First-principles data

SCAN gives δ′-niobium mononitride a mean atomic volume of 10.9 A^3/atom. Measurements on NbN (P63/mmc) find a volume of 10.55 Å³/atom (diffraction). DFT-PBEsol predicts that cubic Ti$_3$ZrN$_4$ (space group Pm-3m) has a mean atomic volume of 10.0 A^3/atom.